DFT results

- KNa2BN2 [I4/mmm, tetragonal]: HSE calculated band gap 3.1 eV
- Ca2RhIrO6 [P21/c]: r²SCAN calculated band gap 0.0 eV
- Ag4SiO4 [P42/n, tetragonal]: HSE calculated band gap 1.9 eV
- Cs6OBr4 [R-3c, rhombohedral]: HSE calculated band gap 3.1 eV
- Sr3BiP [P21/c, monoclinic]: HSE calculated band gap 0.9 eV
- Sr4SnO6 [R-3c, rhombohedral]: an optimally tuned hybrid with spin-orbit coupling calculated band gap 5.5 eV
- CuCrP2Se6 [P21/c, monoclinic]: HSE calculated band gap 1.9 eV
- PbZrO4 [Pnc2]: HSE calculated band gap 2.9 eV
- defect chalcopyrite CdGa2Te4: DD-r²SCANH with spin-orbit coupling calculated band gap 1.9 eV
- TiSi2O6 [C2]: DD-r²SCANH calculated band gap 8.4 eV
- Ca2In2S5 [P-3m1, trigonal]: HSE calculated band gap 1.6 eV
- chalcopyrite-type AgFeS2: HSE calculated band gap 1.9 eV [observed: AgFeS2 (I-42d): band gap = 0.88 eV (nanostructure, optical measurements on nanowire ensembles)]
- TbCu3Te3 [R-3]: HSE (remark: 4f levels left out) calculated band gap 1.2 eV
- AgTaWO6 [R3]: G0W0 with spin-orbit coupling calculated band gap 3.1 eV
- Li2CdSnS4 [Pmn21]: G0W0 with spin-orbit coupling calculated band gap 3.7 eV [observed: optical gap = 3.26 eV (diffuse-reflectance spectroscopy)]
- BaHfN2 [P4/nmm]: HSE calculated band gap 2.3 eV [observed: band gap = 2.17 eV (polycrystal, optical absorption edge)]
- NbSb3O8 [P1, triclinic]: HSE calculated band gap 3.2 eV
- KCuTe [P63/mmc]: HSE calculated band gap 1.8 eV
- monoclinic GeP [C2/m]: DD-r²SCANH with spin-orbit coupling calculated band gap 1.1 eV [observed: band gap = 0.9 eV]
- Mg3ZnTe4 [P-43m, cubic]: DD-r²SCANH with spin-orbit coupling calculated band gap 3.1 eV
- KNd2NbO6 [C2/m]: HSE (remark: 4f levels left out) calculated band gap 5.2 eV
- scheelite-type KTcO4 [I41/a, tetragonal]: HSE calculated band gap 4.8 eV
- Ba3HfTa4O15 [P4/mbm, tetragonal]: HSE calculated band gap 3.8 eV
- tetragonal Ba2YTaO6: DD-r²SCANH with spin-orbit coupling calculated band gap 6.0 eV [observed: Ba2YTaO6 (Fm-3m): band gap = 4.6 eV (powder, diffuse reflectance)]
- Cu2ZnSiSeS3 [Pc, monoclinic]: HSE calculated band gap 2.8 eV
- BaSr2SiO5 [I4/mcm, tetragonal]: HSE calculated band gap 5.4 eV
- baddeleyite-type NbON [P21/c, monoclinic]: HSE calculated band gap 2.8 eV [observed: NbON (P21/c): band gap = 2.1 eV (film)]
- RbNaTiO3 [C2/c, monoclinic]: HSE calculated band gap 5.3 eV
- Ti4SnO10 [P-1, triclinic]: HSE calculated band gap 3.5 eV
- YIn7Sb24S48 [Cm, monoclinic]: HSE06+D3 calculated band gap 1.9 eV
- Bi4MgTe7 [P-3m1, trigonal]: HSE calculated band gap 1.0 eV
- Au2GeSe2S [Cmc21, orthorhombic]: HSE06+D3 calculated band gap 0.3 eV